Computed values

Formula & Symmetry & Case & Method & Remark & Result & lab value \\
\hline
Ta3Mo3Sb2 & R32 & - & HISS & - & density of states within about 0.2 eV of the Fermi level 0.346 states/eV per atom & - \\
LT-Mo2ZrO8 & - & +2% [010] uniaxial strain & PBEsol & - & volume 18 Å³/atom & unstrained Mo2ZrO8 (Pmn21): volume 17.87 Å³/atom (diffraction) \\
tetragonal ErSeF & P4/nmm & with the lattice vectors of ErSF & HSE12s & - & calculated band gap 0.0 eV & - \\
trigonal NbTi3Hf2N6 & P-3m1 & - & HSE06 & doubtful: it includes the strain energy of another functional's geometry & formation energy -1.7 eV/atom & - \\
monoclinic LaBrClI & Pm & +2.25% shear, axes [100] and [010] & SevenNet-l3i5 (machine-learned potential) & - & energy relative to the unstrained cell 0.905 meV/atom; shear stress 0.387 GPa & - \\
monoclinic SnCd2SeS3 & Cm & - & PET-OMat-S (machine-learned potential) & - & transverse speed of sound in a polycrystal 1.742 km/s; elastic Debye temperature 189.0 K & - \\
tetragonal TaHf2C3 & I4/mmm & - & HSE06 & - & formation energy -1.0 eV/atom & - \\
rhombohedral RhLuH6 & R-3m & - & SG4 & - & calculated band gap 0.6 eV & - \\
rhombohedral ZnRh2Ba2 & R-3m & biaxially strained by -1.6% in the (0001) plane & PET-OMat-S (machine-learned potential) & - & energy relative to the unstrained cell 5.223 meV/atom; mean in-plane stress, positive in tension -1.645 GPa & - \\
LaYO2F2 & P4mm & - & SCAN+rVV10 & doubtful: the cell and its end members may not have kept one structure & energy of mixing from YOF and LaOF in the P4/nmm structure 26.61 meV/atom & - \\
BeZnS2 & Cm & - & r²SCAN+D3(BJ)-ATM & - & mean electron effective mass 0.40 m_e & - \\
cubic Cu4NbIn & F-43m & - & PET-OMat-S (machine-learned potential) & - & bulk modulus 129 GPa & - \\